Calculated properties

At the r2SCAN+SOC level, tetragonal Pd$_2$LaBa (P4/mmm, No. 123) shows a density of states within about 0.2 eV of the Fermi energy of 0.528 states/eV per atom and an average band velocity magnitude at E$_F$ of 4.867 10⁵ m/s. According to r2SCAN+SOC, rhombohedral SrNa$_4$As$_2$ (R$\bar{3}$m, No. 166) has a calculated E$_g$ of 1.01 eV. According to r²SCAN, cubic SnZnCo$_2$ (Fm$\bar{3}$m, No. 225) ((110)-plane biaxial strain: +1.6%) has a total magnetic moment per atom of 0.33 μB/atom. According to PET-MAD-S 1.6 (machine-learned potential), CaSiF₆ (R3̄) has an elastic stiffness constant C$_{44}$ of 35.54 GPa, a Poisson's ratio ν$_H$ in the Hill approximation of 0.011, a polycrystalline longitudinal elastic wave velocity v$_l$ of 3.756 km/s, a transverse acoustic velocity v$_T$ in polycrystalline form of 2.641 km/s and a Debye temperature from elastic constants of 359.6 K. According to GGA-PBEsol, monoclinic MoGeO$_2$ (C2/m, No. 12) (remark: doubtful: it relaxed to a cell whose proportions differ from the given one's by over 8%) has a bulk modulus of 159 GPa. According to r²SCAN, cubic RbCsTe (F$\bar{4}$3m, No. 216) has a heat of formation of -1.22 eV/atom. At the r²SCAN level, zinc blende AlP (F$\bar{4}$3m, No. 216) (uniaxial strain ∥ [111]: +2.4%) shows a lattice constant a of 5.506 angstrom, a volumetric mass density of 2.307 g/cm3, a mean nearest-neighbor separation of 2.377 angstrom, a shortest Al–neighbor distance in the first coordination shell of 2.377 angstrom, a maximum first-shell bond length around aluminum of 2.405 angstrom and an average transverse strain of -0.464 %. When unstrained AlP (cubic, F-43m) is measured, the density is 2.4 g/cm³ (300 K). When unstrained AlP (zincblende, F-43m) is measured, a = 5.463 Å (300 K). According to r²SCAN, trigonal Al$_2$CaC$_2$ (P$\bar{3}$m1, No. 164) has an electron effective mass of 0.39 m0. At the PET-MAD-S 1.6 (machine-learned potential) level, SrMg2P2 (P-3m1) shows a directionally averaged lattice thermal conductivity κ$_L$ at 300 K of 6.958 W m⁻¹ K⁻¹, a κ$_{ph}$(300 K) perpendicular to the c axis of 7.561 W m⁻¹ K⁻¹, a lattice thermal conductivity in the c direction at 300 K of 5.753 W m⁻¹ K⁻¹ and a κ$_l$,avg (300 K, no isotope scattering) of 7.056 W m⁻¹ K⁻¹. At the HSE level, BePbGe2P4 (I-4) (on the lattice of BeCdGe2P4) (remark: without LO-TO splitting) shows a highest phonon wavenumber at q = 0 (without LO–TO splitting) of 538 cm^-1. At the GGA-PBEsol level, CdZnPb2As4 (I-4) (remark: without LO-TO splitting) shows a highest phonon wavenumber at q = 0 (without LO–TO splitting) of 221 cm^-1. According to GLLB-SC, rhombohedral PbSrF$_6$ (R$\bar{3}$, No. 148) has a calculated E$_g$^dir of 6.080 eV. According to r2SCAN+D3(BJ)-ATM, columbite TiO$_2$ has a volume per atom of 10.2 Å³ per atom. Measurements on TiO2 (P42/mnm) find a volume of 10.39 Å³/atom (diffraction). At the r²SCAN level, hexagonal TiTe (P$\bar{6}$m2, No. 187) shows a density of states within about 0.2 eV of the Fermi energy of 0.302 states/eV per atom, an average band velocity magnitude at E$_F$ of 2.029 10⁵ m/s, an isotropic shear modulus μ (Hill approximation) of 62.70 GPa, a VRH Young's modulus of 153.9 GPa, an elastic stiffness constant C$_{11}$ of 139.9 GPa and an elastic stiffness constant C$_{12}$ of 51.91 GPa. According to r²SCAN, MgRuIrGe (F-43m) has an electron-phonon resistivity at 300 K of 3.9 micro-ohm cm. According to GGA-PBEsol, Ca2ZnO3 (C2/m) has a Debye temperature from elastic constants of 505.4 K. At the r2SCAN+D3(BJ) level, TiPt2S2Se4 (Cm) (on the lattice of ZrPt2S2Se4) shows a mean nearest-neighbor separation of 2.446 angstrom and an average nearest-neighbor distance at the 6-coordinate Ti site of 2.522 angstrom. At the HSE level, orthorhombic HgRh$_2$Ca$_2$ (Immm, No. 71) (in the Ca$_2$Rh$_2$Zn lattice) shows a lowest ω$_{opt}$(Γ) (< 0 if imaginary) of 75.98 cm^-1. At the DD-r2SCANH level, trigonal Sn$_3$TiS$_4$Se$_4$ (P3m1, No. 156) shows a calculated E$_g$^dir of 0.992 eV. According to GGA-PBEsol, TlGaS2 (I4/mcm) has a heat of formation of -0.57 eV/atom. At the GGA-PBEsol level, monoclinic ZrHfSr$_2$O$_6$ (Cm, No. 8) shows a transverse acoustic velocity v$_T$ in polycrystalline form of 2.652 km/s and a Debye temperature from elastic constants of 359.6 K. At the GGA-PBEsol level, WC-type NbN (remark: doubtful) shows an electron-phonon resistivity at 300 K of 30.6 micro-ohm cm. Measurements on NbN (phase not stated) find a resistivity of 78 μΩ cm. According to GFN1-xTB (tight binding), trigonal Ga$_3$AlP$_4$ (P3m1, No. 156) (shear strain of +3.6% between the [0001] and [1$\bar{1}$00] directions) (remark: without LO-TO splitting) has a highest phonon wavenumber at q = 0 (without LO–TO splitting) of 382 cm^-1. At the GGA-PBEsol level, tetragonal RhLaP (I4$_1$md, No. 109) (uniaxial strain ∥ [110]: -1.6%) shows a volume per atom of 19.8 Å³ per atom.